Computed values

Crystal; Space group; Case; Method; Result; expt.
Ti₃Co₅; Cmmm, no. 65; -; DFT-PBEsol; "unit-cell parameter a 6.389 Å; cell parameter along the b axis 7.620 Å; c-axis lattice parameter 3.854 Å; D_calc 7.757 g/cm³; mean nearest-neighbour distance 2.426 Å"; -
SmAg2Ge2; I4/mmm; +2% biaxial strain in the (001) plane; DFT-PBEsol; "unit-cell parameter a 4.369 Å; c-axis lattice parameter 10.61 Å; D_calc 8.383 g/cm³; mean nearest-neighbour distance 2.678 Å; minimum first-shell distance around Ag 2.619 Å; longest Ag bond length in the first coordination shell 2.619 Å"; unstrained SmAg2Ge2 (I4/mmm): a = 4.231, c = 11.055 Å (single crystal, 295 K, single-crystal X-ray diffraction)
PtIrGeSi; Pm, no. 6; -; DFT (r2SCAN); "unit-cell parameter a 5.535 Å; cell parameter along the b axis 3.605 Å; c-axis lattice parameter 6.135 Å; D_calc 13.24 g/cm³; mean nearest-neighbour distance 2.438 Å; conventional unit-cell parameter β 90.17 degrees"; -
Nb2VNi; Ama2; -1.6% uniaxial strain along [010]; DFT (r2SCAN); "unit-cell parameter a 4.996 Å; cell parameter along the b axis 6.850 Å; c-axis lattice parameter 6.994 Å; D_calc 8.198 g/cm³; mean nearest-neighbour distance 2.508 Å; minimum first-shell distance around V 2.433 Å"; -
WTiO₄; I4₁md, no. 109; ε_biax = +0.8% in the (001) plane; DFT (r2SCAN); "unit-cell parameter a 6.778 Å; c-axis lattice parameter 5.757 Å; D_calc 7.426 g/cm³; mean nearest-neighbour distance 1.973 Å; minimum first-shell distance around Ti 1.972 Å; longest Ti bond length in the first coordination shell 2.092 Å"; -
PdCu₂Zn₂; R3̄m, no. 166; -; DFT (r2SCAN); "unit-cell parameter a 4.134 Å; c-axis lattice parameter 13.11 Å; D_calc 9.354 g/cm³; mean nearest-neighbour distance 2.524 Å"; -
Ca5MgTe5S; Cm; -; DFT (r2SCAN); "unit-cell parameter a 7.662 Å; cell parameter along the b axis 13.15 Å; c-axis lattice parameter 7.646 Å; D_calc 4.112 g/cm³; mean nearest-neighbour distance 2.952 Å; conventional unit-cell parameter β 110.3 degrees"; -
SnReS₄; C2/m, no. 12; at p = 6 GPa; r2SCAN+rVV10; "unit-cell parameter a 11.88 Å; cell parameter along the b axis 3.313 Å; c-axis lattice parameter 6.416 Å; D_calc 6.572 g/cm³; mean nearest-neighbour distance 2.390 Å; minimum first-shell distance around Re 2.333 Å"; -